Simulation summary

Formula & Space group & System & Functional & Remark & Result & experimental value \\
\hline
ordered Sc0.5Al0.5N & P3m1 & - & HSE & - & calculated largest spacing between adjacent energy levels near the Fermi level 4.365 eV; calculated energy separation between the highest filled and lowest empty states 4.365 eV & - \\
AlC2STi4 & P-6m2 & - & r²SCAN & - & calculated electronic band gap 0.00 eV & - \\
O6PbSnTi2 & I4mm & - & PET-MAD-S 1.6+D3(BJ) (machine-learned potential) & - & Voigt–Reuss–Hill shear modulus 41.20 GPa; Young's modulus E in the Hill approximation 102.8 GPa; formation energy referenced to the P4mm phases of PbTiO3 and SnTiO3 -0.352 meV/atom; Poisson's ratio (Voigt–Reuss–Hill average) 0.248; polycrystalline longitudinal sound velocity 4.297 km s⁻¹; shear sound speed (polycrystalline) 2.488 km s⁻¹ & - \\
LaMgPt(100) slab & P4/nmm & 8.4 Å slab & HSE & - & WF 3.10 eV & - \\
ordered Hg0.6Zn0.4Te & C2 & Ga on the Hg site (site 2 of 2), 1/9 substitution & HSE & doubtful: it includes the strain energy of another functional's geometry & ΔE_sub 0.64 eV & - \\
Cu3Ta4 & P6/mmm & - & r²SCAN & - & electronic DOS in a window of about ±0.4 eV centered on the Fermi energy 0.761 states/eV per atom & - \\
S3SeSnZr & Pmn2_1 & neutral native Zr interstitial, 24 atoms per supercell & r²SCAN+D3(BJ) & - & calculated energy separation between the highest filled and lowest empty states 0.000 eV & - \\
Zr2VTe6 & - & neutral Te vacancy (next to 2 V and 1 Zr) in a sheet, 27-atom cell & HISS & doubtful: this k-mesh is coarse for a metal & WF 5.19 eV & - \\
AgBO2(110) slab & I-42d & 4.9 Å slab & HSE & - & calculated minimum direct energy gap 3.348 eV & - \\
BaTiO3 & Amm2 & Cs substituting for Ba, 1 in 8 & HSE & - & calculated energy separation between the highest filled and lowest empty states 0.000 eV & - \\
Al5GaSi6P6 & Cm & - & HSE & - & calculated density 2.522 g/cm^3; average nearest-neighbour interatomic distance 2.334 angstrom; unit-cell parameter a 6.674 angstrom; b-axis lattice constant 11.56 angstrom; c lattice constant 9.797 angstrom; conventional unit-cell parameter β 103.1 ° & - \\
AsSSi & - & neutral Si-site vacancy in a sheet, 36 atoms per supercell & HSE12s & - & E_vac − E_CBM 5.21 eV & - \\
Mg8LaSb6 & R-3 & (10-11) surface, 13.3 Å film & r²SCAN+SOC & - & electronic DOS in a window of about ±0.2 eV centered on the Fermi energy 0.341 states/eV per atom & - \\
AgPd5 & P4/mmm & - & PET-MAD-S 1.6 (machine-learned potential) & - & ΔEf -0.01 eV per atom & - \\
Br6In2KY & R3 & neutral antisite Y on the In sublattice (site 1 of 2), 30-atom cell, chemical potentials of the pure elements & MACE-MPA-0 (machine-learned potential) & - & formation energy -1.02 eV & - \\
Sr3NBi & P63/mmc & (11-20) surface, 10.9 Å film & GGA-PBEsol & - & calculated electronic band gap 0.00 eV & bulk Sr3NBi (Pm-3m): band gap 0.89 eV (powder, diffuse reflectance) \\
As2AuGe & I-42d & Ga on the Au site, 1/8 substitution & r²SCAN & - & electronic DOS in a window of about ±0.4 eV centered on the Fermi energy 0.353 states/eV per atom & - \\
C54 Al2Ru & - & Te on the Ru site, 1/8 substitution & HSE & doubtful: it includes the strain energy of another functional's geometry & ΔE_sub 6.99 eV & - \\
Sc3Ir2Zn & P4/mmm & - & GGA-PBEsol & - & electronic DOS in a window of about ±0.4 eV centered on the Fermi energy 0.478 states/eV per atom & - \\
Sc5MnCu4 & P4/mmm & - & HSE & - & electronic DOS in a window of about ±0.2 eV centered on the Fermi energy 0.566 states/eV per atom; spin polarisation near the Fermi level -6.91 %; largest atomic spin magnetic moment 3.926 μB & - \\
NiZnAs & F-43m & In substituting for Zn, 1 in 8 & PBEsol+DMFT & - & largest persistent d-electron local moment in the paramagnet 0.040 μB; largest equal-time local magnetic moment of any d shell 0.947 μB & - \\
CeRuSn(010) slab & C2/m & 9.5 Å slab & GGA-PBEsol & - & WF 3.84 eV & - \\
Bi3Sb2ScTe9 & P3m1 & neutral antisite Sb on the Bi sublattice (site 3 of 3), 45 atoms per supercell & HSE06+D3(BJ) & - & calculated largest spacing between adjacent energy levels near the Fermi level 0.702 eV; calculated energy separation between the highest filled and lowest empty states 0.702 eV & - \\
CoMn2Ni(100) slab & I-4m2 & 5.2 Å slab & HSE & doubtful & WF 3.97 eV & - \\